GGA-PBEsol predicts that Hg₂Zn₃S₄Se in #160 has a volume of 22 Å³/atom.
GGA-PBEsol gives In₂Al₃GaAs₆ in #5 a mean distance from Ga to its 4 nearest neighbours of 2.471 Å and a mean distance from Al to its 4 nearest neighbours of 2.470 Å.
PW91 gives γ-TiAl a density of states within about 0.4 eV of the Fermi level of 0.893 states/eV per atom, a Drude plasma energy (mean over directions) of 4.833 eV, a Drude plasma energy (in the basal plane) of 5.024 eV, a Drude plasma energy (along c) of 4.427 eV, a resistivity times mean free path, ρλ (mean over directions) of 8.910 10⁻¹⁶ Ω m² and a resistivity times mean free path, ρλ (in the basal plane) of 8.202 10⁻¹⁶ Ω m².
r2SCAN meta-GGA gives the (100) facet of Cu₃Se₂ in #113 (12.8 Å thick) a work function of 5.6 eV.
GGA-PBEsol gives C15 SrPd₂ a volume of 20 Å³/atom. Experimentally, SrPd2 (Fd-3m) has a volume of 19.97 Å³/atom (diffraction).
LAK gives a 2D sheet of rucklidgeite (PbBi₂Te₄) (thickness 1 layer) a hole mass (harmonic mean over directions) of 0.262 m_e.
HSE06+D3(BJ)-ATM predicts that InAlP2 in P3m1 has a calculated widest gap near the Fermi level of 2.090 eV and a calculated gap between filled and empty levels of 2.090 eV. As measured, Al0.5In0.5P (alloy, F-43m) has a smallest direct gap of 2.69 eV (film, 5 K).
SevenNet-0 (machine-learned potential) predicts that Ba2ZrTiO6 in P4/mmm has a volume of 14 Å³/atom.